First-principles data

When Pb2SSe [P-3m1] is calculated with HSE06 hybrid DFT, the calculated minimum vertical band gap is 1.736 eV. Experimentally, PbS0.5Se0.5 (alloy, Fm-3m) has a band gap of 0.33 eV (300 K).

We ran DFT-LDA on Ge2Sb2STe4 [Cm] and found that its calculated minimum vertical band gap is 0.404 eV.

When GaAl2AsSb2 [P3m1] (biaxially strained by -2.25% in the (0001) plane) is calculated with DFT (PBE), the calculated minimum vertical band gap is 0.147 eV.

We ran GW (G0W0 from PBE) on 4H-SiC and found that its calculated minimum vertical band gap is 4.327 eV. Experiment gives SiC (3C, F-43m) a smallest direct gap of 6.0 eV (298 K).

We ran optB86b-vdW on SnGe7Se8 [Cm] (ε_biax = +2.4% in the (001) plane, all other strains zero) and found that its calculated minimum vertical band gap is 1.172 eV.

We ran r2SCAN meta-GGA on ZrTi2O6 [C2] and found that its calculated minimum vertical band gap is 4.375 eV.

When Ta2O5 [Pmmn] (-1.5% biaxial strain in the (001) plane) is calculated with DFT (PBEsol), the calculated minimum vertical band gap is 3.049 eV. Experiment gives unstrained Ta2O5 (Amm2) a band gap of 4.0 eV (powder, diffuse reflectance).

When GeC [R-3m] is calculated with DFT (PBE), the calculated minimum vertical band gap is 1.884 eV.

We ran PBE0@PBE on Ge3Sb2S3Te3 [Cm] (+1.5% biaxial strain in the (100) plane) and found that its calculated minimum vertical band gap is 1.518 eV.

We ran DFT (PBEsol) on MgZn3O4 [Cm] and found that its calculated minimum vertical band gap is 1.162 eV. Measurements on MgZn3O4 (alloy, P63mc) find a band gap of 3.83 eV (film, optical absorption).

When Cs2Na2PBr [P4mm] is calculated with HSE06@PBE, the calculated minimum vertical band gap is 1.042 eV.

When ScTlMo2O8 [P-3m1] (+2.4% axial strain along [0001] at fixed cross-section) is calculated with DFT (PBEsol), the calculated minimum vertical band gap is 3.641 eV.

We ran DFT-LDA on MgZnO2 [R3m] (biaxially strained by +1.5% in the (0001) plane) and found that its calculated minimum vertical band gap is 1.540 eV. When MgZnO2 (alloy, P63mc) is measured, the band gap is 4.5 eV (film).

We ran HSE06 hybrid DFT on Y7GaN8 [P-6m2] and found that its calculated minimum vertical band gap is 2.074 eV.

When BaSi6N8 [Imm2] (+1% biaxial strain in the (100) plane, other dimensions held) is calculated with HSE06@PBE, the calculated minimum vertical band gap is 4.939 eV.

When K4CdP2 [R-3m] is calculated with GLLB-SC, the calculated minimum vertical band gap is 2.896 eV.

When a two-dimensional (2D) nanosheet of NbMo2ReS8 (biaxial strain ε∥ = +1%) is calculated with HSE06 hybrid DFT, the calculated minimum vertical band gap is 1.636 eV.

When LiTa3O8 [Pmmn] is calculated with HSEsol, the calculated minimum vertical band gap is 4.513 eV.

We ran DFT-LDA on trigonal Se [P3221] and found that its calculated minimum vertical band gap is 0.914 eV. As measured, it has a smallest direct gap of 1.95 eV (at an unstated temperature).

We ran PBE0@PBE on RbAgO [P4/nmm] and found that its calculated minimum vertical band gap is 2.713 eV.

We ran GW (G0W0 from PBE) on SnGeS2 [Pmn21] (applied [001]–[010] shear of +4.5%) and found that its calculated minimum vertical band gap is 1.429 eV.

We ran HSE06@PBE on GaAlSb2 [P-4m2] and found that its calculated minimum vertical band gap is 1.114 eV.

When Mg3ZnO4 [Pm-3m] is calculated with HSEsol, the calculated minimum vertical band gap is 4.846 eV.

When CuInSn2P4 [I-4] is calculated with PBE+rVV10L, the calculated minimum vertical band gap is 0.237 eV.

We ran HSE06@PBE on LiCaPbNbO6 [F-43m] and found that its calculated minimum vertical band gap is 3.872 eV.

When LaScInBiO6 [Pm] is calculated with rSCAN, the calculated minimum vertical band gap is 2.382 eV.

We ran HSE06@PBE on In3AlN4 [Pm] (biaxially strained by -1.5% in the (001) plane) and found that its calculated minimum vertical band gap is 1.386 eV.

When BaCaZr2O6 [P4/mmm] (at 3 gigapascals) is calculated with DFT (PBE), the calculated minimum vertical band gap is 3.547 eV.

We ran HSE06@PBE on GaAlNP [Pmc21] (biaxially strained by +1.5% in the (001) plane) and found that its calculated minimum vertical band gap is 1.077 eV.

We ran HSE06@PBE on AgBiO2 [C2/m] (uniaxial strain ε = -1.2% along [001]) and found that its calculated minimum vertical band gap is 2.977 eV.

When geikielite (MgTiO3) is calculated with GLLB-SC, the calculated minimum vertical band gap is 6.038 eV. Measurements on it find a band gap of 3.7 eV (298 K).

We ran LAK on BaIn2SbP [P63mc] and found that its calculated minimum vertical band gap is 0.493 eV.